* ZnCdBeSe₃ (space group No. 156): PBEsol (remark: without LO-TO splitting) top optical phonon 519 cm-1
* 1T-titanium diselenide, +1.6% biaxial strain in the (0001) plane, other dimensions held: rev-vdW-DF2 (remark: without LO-TO splitting) top optical phonon 286 cm-1
* WMoO6 (space group P4/nmm), +0.5% biaxial strain in the (110) plane: PBEsol (remark: without LO-TO splitting) top optical phonon 1036 cm-1
* SnSiC₂ (space group No. 186): PET-OMat-S+D3(BJ) (machine-learned potential) (remark: without LO-TO splitting) top optical phonon 887 cm-1
* Ga₂Sc₃YN₆ (space group No. 25): PET-MAD-S 1.6+D3(BJ) (machine-learned potential) (remark: without LO-TO splitting) top optical phonon 701 cm-1
* α-cristobalite silicon dioxide, +2.4% biaxial strain in the (001) plane: PBEsol (remark: without LO-TO splitting) top optical phonon 1196 cm-1; vs measured: unstrained SiO2 (P41212): highest zone-centre phonon 1196 cm⁻¹ (powder, infrared spectroscopy)
* GeSb2SeTe3, sheet, +1% biaxial strain in its plane: PET-OMAD-S (machine-learned potential) (remark: without LO-TO splitting) top optical phonon 178 cm-1
* caesium hexafluorosilicate (Cs₂SiF₆) (space group No. 225), -1% uniaxial strain along [111]: r2SCAN+D3(BJ) (remark: without LO-TO splitting) top optical phonon 721 cm-1; vs measured: unstrained Cs2SiF6 (Fm-3m): highest zone-centre phonon 723 cm⁻¹ (powder, infrared absorption in Nujol mull)